## KIn2 in Imma
DFT-PBEsol results
volume per atom: 31.0 Å3/atom

## TaNb2Os3Rh6 in C2/m
PET-OMAD-S (machine-learned potential) results
ΔHf: -0.38 eV per atom

## Rb2NaRhI4Br2 in C2/m, at 1 GPa
HISS results
calculated lowest direct bandgap: 2.703 eV

## Ta2NbAsP2 in Amm2, -1% uniaxial strain along [001]
DFT-PBEsol results
volume per atom: 15.9 Å3/atom

## Bi2Sb2SSeTe4 in Cm, +2% uniaxial strain along [001]
DD-r2SCANH results
calculated lowest direct bandgap: 0.624 eV

## B2 VRu
WC results
density of states N(E) averaged over approximately EF ± 0.2 eV: 1.624 states/eV per atom
⟨vF⟩: 3.075 10⁵ m/s

## Mg2CdSe2Te in Cmc21
WC results
volume per atom: 29.3 Å3/atom

## Ca4Sn2Te3Se3 in C2/m
DFT-HSE06 results
ΔHf: -1.41 eV per atom

## Ni2Co3Pd in P-6m2, -0.5% biaxial strain in the (11-20) plane
DFT-r2SCAN results
volume per atom: 11.4 Å3/atom

## chalcopyrite cadmium tin arsenide in I-42d
DFT-HSE06 results
calculated lowest direct bandgap: 0.262 eV
lab value: band gap 0.26 eV

## HfGe in Cmcm
MACE-MPA-0 (machine-learned potential) results
remark: without LO-TO splitting
ω_max(Γ): 208 cm⁻¹

## zinc-blende GaN in F-43m
PBEsol+D3(BJ) results
mean high-frequency relative permittivity: 5.909
orientationally averaged refractive index in the long-wavelength limit: 2.431
optical anisotropy Δn (ne − no): 0.000
lab value: electronic permittivity 5.35 (zinc blende, single crystal, 300 K), refractive index 2.3 (sphalerite, 298 K, average between LO phonon and gap (n infinity))

## ordered Cd0.25Zn0.75O in R3m
DFT (LDA) results
ΔHf: -1.47 eV per atom

## SrAg2Zn2 in I4/mmm
PET-MAD-S 1.6 (machine-learned potential) results
remark: without LO-TO splitting
ω_max(Γ): 177 cm⁻¹

## Ti4Si3GeSe4 in I-42m
DFT-PBEsol results
G_VRH: 87.59 GPa
Young's modulus (Voigt–Reuss–Hill average): 212.0 GPa
C11: 285.4 GPa
C12: 37.99 GPa
C13: 74.02 GPa
C33: 170.3 GPa

## WTaSi2 in P-6m2, on the lattice of WMoSi2
DFT-r2SCAN results
ab-plane ρ × λ: 10.60 10⁻¹⁶ Ω m²
product of resistivity and electron mean free path along the c direction: 10.29 10⁻¹⁶ Ω m²

## TiSiC2 in P63mc
DFT-PBEsol results
electron effective mass: 0.35 m₀

## SrPbAlNbO6 in F-43m
SevenNet-l3i5 (machine-learned potential) results
bulk modulus K: 167 GPa

## TiNbMoAl5 in P4/mmm
HSEsol results
volume per atom: 15.4 Å3/atom

## TaWMo2As4 in Amm2
DFT (LDA) results
volume per atom: 16.0 Å3/atom

## Sn3S4Se2 in P3m1
PBEsol+SOC results
hole effective mass (harmonic mean over directions): 0.495 m₀

## LaCN2Cl in P21/m
DFT-r2SCAN results
mean high-frequency relative permittivity: 4.411
orientationally averaged refractive index in the long-wavelength limit: 2.100

## Sc2HfInC in P4/mmm
OFR2 results
ΔHf: -0.73 eV per atom

## V2Al3Zn3 in C222
AM05 results
magnetic moment per atom: 0.03 μB/atom

## BaGa4Ge3 in P4/mmm
r2SCAN+SOC results
calculated E_gap: 0.00 eV

## Ni2PbO4 in Fd-3m
DFT-r2SCAN results
remark: without LO-TO splitting
ω_max(Γ): 568 cm⁻¹

## SrTiN2 in R-3m
DFT-PBEsol results
ΔHf: -1.27 eV per atom

## Ti5Ru3 in P4/mmm
DFT-HSE06 results
lowest zone-centre optic mode frequency (negative when imaginary): 89.47 cm⁻¹

## HfS (hafnium monosulfide) in I41md
DFT-PBEsol results
remark: without LO-TO splitting
ω_max(Γ): 360 cm⁻¹

## Zr3VIn2C2 in P3m1
r2SCAN+SOC results
volume per atom: 17.1 Å3/atom

## VMo in Fd-3m
HSE03 results
lowest zone-centre optic mode frequency (negative when imaginary): 241.8 cm⁻¹

## CaCuPN in P4/nmm
DFT-r2SCAN results
density of states N(E) averaged over approximately EF ± 0.2 eV: 0.175 states/eV per atom